Computed values

Compound & Space group & measured & Method & Remark & Result \\
\hline
monoclinic C₁₃H₉ClOS & P2₁, #4 & - & r2SCAN+rVV10 & - & mh* along b 1.3 m0; hole effective mass along a 21 m0 \\
rhombohedral Ta₂W₃Mo₂ & R3̄m, #166 & - & r²SCAN & - & R(450 nm) 53 %; R(550 nm) 56 %; R(633 nm) 59 %; R(650 nm) 60 % \\
orthorhombic Ba₂Ag₃Sn & Fmmm, #69 & - & r²SCAN & - & avg. Bader charge (Ba) 1.30 e; avg. Bader charge (Ag) -0.59 e; avg. Bader charge (Sn) -0.82 e \\
orthorhombic Fr₃MoS₄ & Pmmn, #59 & - & r2SCAN+rVV10 & - & unscreened plasma frequency 0.61 eV; rms electron group velocity at EF 1.23 ×10⁵ m/s; ρλ 181 ×10⁻¹⁶ Ω m²; minimum unscreened plasma frequency 0.34 eV; maximum plasma energy ħω_p 0.85 eV; figure of merit ρλ along the optimal transport axis 104 ×10⁻¹⁶ Ω m² \\
trigonal AgAuF₆ & P312, #149 & - & r2SCAN with spin–orbit coupling & - & bandgap (r2SCAN, SOC included) 0.76 eV \\
rhombohedral SrRh₃Si₇ & R3̄c, #167 & - & r²SCAN & - & enthalpy of formation -0.56 eV/atom \\
Sr4PdIn3 & Pmm2 & - & r²SCAN & - & C44 10.6 GPa; C55 15.3 GPa; C66 24.1 GPa \\
rhombohedral HoOF & - & - & HSE & 4f levels left out & computed band gap Eg 6.77 eV \\
monoclinic Sr₂Au₂In₃ & C2/m, #12 & - & r²SCAN & - & D(EF) with spin-orbit interaction 0.53 per eV per atom \\
monoclinic RbPdTe & C2/m, #12 & - & HSE & - & computed band gap Eg 0.00 eV \\
monoclinic CsSb₂F₇ & C2/c, #15 & - & r2SCAN shifted to the HSE06 gap & - & direct absorption edge (α = 1 μm⁻¹) 6.09 eV; computed absorption threshold measured from the band-gap energy 0.44 eV; direct absorption edge (α = 10 μm⁻¹) 6.23 eV; α_dir(589 nm) 0.00 per μm; ideal solar cell efficiency for a 0.5 μm thick absorber with direct absorption only 0.0 % \\
trigonal SrZnCoF₆ & P3̄1c, #163 & - & r2SCAN+U & - & B/G 2.89; longitudinal sound velocity 5.11 km s⁻¹; vt 2.48 km s⁻¹; vm 2.79 km s⁻¹; θ_Debye 343 K; amorphous limit of the lattice thermal conductivity 0.95 W/(m·K) \\
trigonal RaCaOsO₆ & P312, #149 & - & r²SCAN & - & nearest-neighbour bond length d(Os–O) 1.85 Å; nearest-neighbour bond length d(Ca–O) 2.29 Å; nearest-neighbour bond length d(Ra–O) 2.77 Å \\
triclinic C₃H₁₀BaNO₉P₃ & P1̄, #2 & - & r2SCAN+rVV10 & - & per-atom electron population of the occupied O(2p) states 5.0; VBM-referenced center of mass of the occupied O 2p partial DOS -2.27 eV; per-atom electron population of the occupied N(2p) states 3.0; VBM-referenced center of mass of the occupied N 2p partial DOS -6.51 eV; per-atom electron population of the occupied H(1s) states 0.5; VBM-referenced center of mass of the occupied H 1s partial DOS -5.51 eV \\
LaZnGa2Al & I-4m2 & - & r²SCAN & - & ⟨ε2^inter⟩ (800–2500 nm) 37 \\
BaIn2Sn2 & I4/mmm & - & r²SCAN & - & nearest-neighbour bond length d(In–Sn) 2.83 Å; nearest-neighbour bond length d(Ba–Sn) 3.81 Å \\
rhombohedral RbTlAl₂Br₈ & R3̄, #148 & - & r2SCAN+rVV10 & - & avg. Bader charge (Rb) 0.88 e; avg. Bader charge (Tl) 0.74 e; avg. Bader charge (Al) 2.36 e; avg. Bader charge (Br) -0.79 e \\
cubic Sc₆Ni₁₃Ga₄ & Im3̄m, #229 & - & r²SCAN & - & enthalpy of formation -0.56 eV/atom \\
tetragonal ZrV₂Ga₂ & I4/mmm, #139 & - & r²SCAN & - & imaginary dielectric function ε2 (interband only) at 0.5 eV 46; imaginary dielectric function ε2 (interband only) at 0.75 eV 27; imaginary dielectric function ε2 (interband only) at 1 eV 25; imaginary dielectric function ε2 (interband only) at 1.25 eV 22; imaginary dielectric function ε2 (interband only) at 1.5 eV 25; imaginary dielectric function ε2 (interband only) at 2 eV 25 \\
tetragonal La₂Pd₃PtZn₄ & P4̄m2, #115 & - & r²SCAN & - & average volume per atom 19.3 Å³/atom \\
cubic ZrPt₂Zn & Fm3̄m, #225 & - & r²SCAN & - & enthalpy of formation -0.90 eV/atom \\
orthorhombic Ba₃MgSn₂ & Ibam, #72 & - & r²SCAN & - & c-axis hole effective mass 0.54 m0; hole effective mass along a 0.81 m0; mh* along b 1.8 m0 \\
tetragonal MgZr₂In₂ & P4/mbm, #127 & - & r²SCAN & - & reflectance dip wavelength 550 nm; dip reflectance 45 % \\
ZnFe2(SeO3)4 & Pc & - & r2SCAN+U & - & rate of change of the band gap with pressure 0.7 meV/GPa; computed hydrostatic deformation potential of the gap (dE_g/dlnV) -0.04 eV; computed direct-gap volume deformation potential aV -0.01 eV; d ln M/d ln V 0.00; K 52.8 GPa \\
orthorhombic SrAcGa₃ & Cmcm, #63 & - & r²SCAN & - & imaginary dielectric function ε2 (interband only) at 3 eV 14; imaginary dielectric function ε2 (interband only) at 5 eV 6.4 \\
LaNiZn2Ga & Imm2 & - & r²SCAN & - & width of the hyperbolic region 0.00 eV; ⟨ε2^inter⟩ (800–2500 nm) 44 \\
Na4CeY3Se8 & R-3m & - & r2SCAN+rVV10 & - & largest sphere-integrated spin magnetisation 1.01 μB \\
tetragonal Mg₁₀AuBi₄ & I4/m, #87 & - & r2SCAN+rVV10 & - & R(450 nm) 43 %; R(550 nm) 51 %; R(633 nm) 48 %; R(650 nm) 48 % \\
tetragonal Mn₂CrAl & P4/mmm, #123 & - & r²SCAN & - & Mn 3d PDOS at EF (states/eV/Mn atom) 0.60; Cr 3d PDOS at EF (states/eV/Cr atom) 0.95; Al 3p PDOS at EF (states/eV/Al atom) 0.21 \\
monoclinic GaPO₄ & Cc, #9 & GaPO4 (P3121): band gap = 7.1 eV & r²SCAN & - & band gap Eg neglecting spin-orbit coupling (r2SCAN) 5.30 eV \\
KBa4B3N6 & Im-3m & - & r2SCAN with spin–orbit coupling & - & bandgap (r2SCAN, SOC included) 2.44 eV \\
trigonal Cs₂SO₃ & P3̄m1, #164 & - & HSE & - & computed band gap Eg 5.58 eV \\